compound & symmetry & system & theory & remark & calculated band-gap energy [eV] & observed \\
\hline
trigonal Zn₂Cd₄S₃Se₃ & P3m1, #156 & shear strain of +3% between the [11-20] and [0001] directions & HSE06@PBE & - & 1.61 & - \\
trigonal AlBaSiH & P3m1, #156 & biaxially strained by -2.4% in the (0001) plane, cell otherwise fixed & DFT-PBE & - & 0.77 & - \\
orthorhombic InSc₅N₆ & Cmmm, #65 & biaxially strained by -3% in the (001) plane, cell otherwise fixed & DFT-PBEsol & doubtful: the gap is so narrow that the bands may be crossed or inverted & 0.14 & - \\
AlBN2 & P3m1 & -2% biaxial strain in the (0001) plane & GW (G₀W₀@PBE) & - & 5.29 & - \\
trigonal PbSi₃C₄ & P3m1, #156 & - & hybrid DFT (HSE06) & - & 1.25 & - \\
monoclinic PbHfGeSiO₈ & P2, #3 & - & DFT-PBE & - & 1.17 & - \\
trigonal YLaO₃ & P-3m1, #164 & (0001) biaxial strain, ε = +0.8% & r2SCAN+D3(BJ) & - & 4.34 & - \\
spinel CdIn2O4 & Fd-3m & on the lattice of ZnIn2O4 & vdW-DF-cx & - & 1.24 & - \\
monoclinic ordered Zr₀.₅Ti₀.₅Cl₄ & P2, #3 & (001) biaxial strain, ε = +1.5% & hybrid DFT (HSE06) & - & 3.70 & - \\
hexagonal GeO₂ & - & - & HSE06@PBE & - & 5.05 & band gap = 6.6 eV (hexagonal, quartz type) \\
Cu2TeSe & P3m1 & - & DFT (LDA) & - & 0.00 & - \\
orthorhombic ordered Hf₀.₇₅Ti₀.₂₅O₂ & C222, #21 & - & DFT-PBE & - & 3.00 & - \\
beta-Si₃N₄ & - & (10-10) biaxial strain, ε = +2% & HSE06@PBE & - & 5.38 & unstrained Si3N4 (amorphous): band gap = 5.0 eV (stoichiometric) \\
hexagonal WS₂ & P6₃/mmc, #194 & - & DFT (LDA) & - & 0.80 & band gap = 1.4 eV (2H, bulk, indirect) \\
trigonal HgPbSSe & P3m1, #156 & - & HSEsol & - & 0.93 & - \\
CsInS2 & I4/mcm & - & HSE06@PBE & - & 3.13 & - \\
rhombohedral ZnSiN₂ & R3m, #160 & - & hybrid DFT (HSE06) & - & 1.98 & - \\
InAlO3 & R-3c & - & GW (G₀W₀@PBE) & - & 3.65 & - \\
monoclinic ordered GeS₀.₂₅Se₀.₇₅ & Pm, #6 & [100] axis strained uniaxially by +1.2% & HSE06@PBE & - & 1.61 & GeS0.25Se0.75 (alloy, Pnma): band gap = 1.27 eV (nanostructure, diffuse reflectance) \\
ordered CdS₀.₅Se₀.₅ & - & free-standing 2D crystal & DFT (r2SCAN) & - & 0.63 & - \\
trigonal Ga₃InTeSe₃ & P3m1, #156 & +3% strain along [11-20], no Poisson relaxation & B3LYP & doubtful: the step to a band edge, which was taken from another method's bands, may not hold here & 0.55 & - \\
Sr2GeMnO6 & P-3m1 & at 4.5 GPa & DFT-PBE & not the ground state & 1.36 & - \\
hexagonal ordered MoSe₀.₅Te₁.₅ & P-6m2, #187 & biaxially strained by -3% in the (0001) plane, cell otherwise fixed & HSE06@PBE & - & 0.63 & - \\
Hf2ZrO6 & P-3m1 & - & HSE06@PBE & - & 5.57 & - \\
orthorhombic PdPt₃Ir₂Si₃ & Amm2, #38 & - & AM05 & - & 0.00 & - \\
wurtzite AlSb & P6₃mc, #186 & - & GW (G₀W₀@PBEsol) & - & 1.60 & AlSb (sphalerite, F-43m): band gap = 1.58 eV (300 K, indirect) \\
rhombohedral ordered GaP₀.₆As₀.₄ & R3m, #160 & (0001) biaxial strain, ε = +1.2% & DFT-PBE & - & 0.74 & unstrained GaP0.6As0.4 (alloy, F-43m): band gap = 2.1 eV (300 K) \\
tetragonal Ge₂CO₂ & I-4m2, #119 & (001) biaxial strain, ε = +0.5% & r2SCAN+D3(BJ) & - & 1.95 & - \\
zinc blende HgSe & - & under an applied pressure of 0.5 GPa & HSEsol & - & 0.00 & HgSe (F-43m) at ambient pressure: band gap = 0.0 eV (zero-gap material) \\
orthorhombic MgPb₂SSe₂ & Immm, #71 & - & SCAN & - & 0.90 & - \\
2H-ZnSe & - & - & PBE0@PBE & - & 3.12 & band gap = 2.8 eV (wurtzite, 300 K, direct) \\
tetragonal InAu & P4/mmm, #123 & +3% strain along [001], no Poisson relaxation & DFT-PBE & - & 0.00 & unstrained InAu (phase not stated): band gap = 0 eV (a metal, no gap) \\